Simulation summary

Formula  Space group  System  measured  Functional  Remark  Net moment [μB/atom]
CoPtNi  P3m1  -  -  WC  -  0.91
Mn6Co7  R-3m  at 4 GPa  -  v2-sregTM  doubtful  1.51
CuHgF5  C2/m  -  -  SCAN+rVV10  -  0.26
Ni3Cu  I4/mmm  -  -  PBEsol  -  0.37
C20H16Br4FeS8Se8  P-1  +1% uniaxial strain along [010]  -  HSE06+D3(BJ)  -  0.09
CrPt5  Pm  +2.4% strain along [010], no Poisson relaxation  -  PBEsol  -  0.00
ZrVSi  P-62m  -  -  r2SCAN  -  0.52
PdCo2PtGe2  Amm2  -  -  r2SCAN  -  0.00
CoRu2Ag  P4/mmm  same cell size and shape as CoRu2Cu  -  PBEsol  doubtful  0.15
Ta3MoO8  I4/mmm  -  -  PBEsol  -  0.34
BaVO2H  P4/mmm  same cell size and shape as SrVO2H  -  GAM  -  0.00
Ca2CrVO6  C2/m  -  -  HSE06  -  0.30
NbCoNiAl  F-43m  -1.5% biaxial strain in the (001) plane  -  revTPSS  -  0.31
NiTiO3  R32  ε_biax = -3% in the (0001) plane  unstrained NiTiO3 (R-3): saturation moment per atom 0.446 μB (in a saturating field, 1.5 K, pulsed-field magnetisation)  PBEsol  not the ground state  0.40
Mn2Fe2Co3  Cm  -  -  HSE06  -  2.64
Mn3Ir  I4/mmm  under biaxial strain of +2.4% in the (001) plane, other dimensions fixed  -  r2SCAN  -  2.05
VSe  P63/mmc  uniaxial strain ∥ [1-100]: +1.6%  -  PBEsol  not the ground state  1.03
Co3Rh5  P4/mmm  -  -  LDA  -  0.52
MnFe2Al3  P4/mmm  -  -  r2SCAN  doubtful: it relaxed to a cell whose proportions differ from the given one's by over 8%  1.24
Fe2Ru9Cu  P4/mmm  ε_biax = -1.5% in the (001) plane  -  v2-sregTM  -  0.10
Fe3In  P63/mmc  parallel spin alignment  -  r2SCAN  -  1.95
HfFe4Pt  F-43m  parallel spin alignment  -  r2SCAN  -  1.64
Mn2Ir2Co2GaSi  P-4m2  under biaxial strain of +1.5% in the (001) plane, other dimensions fixed  -  HSE06  -  1.27
Sc2Fe2CoAl  C2/m  ε_biax = +2% in the (100) plane  -  TM  -  0.61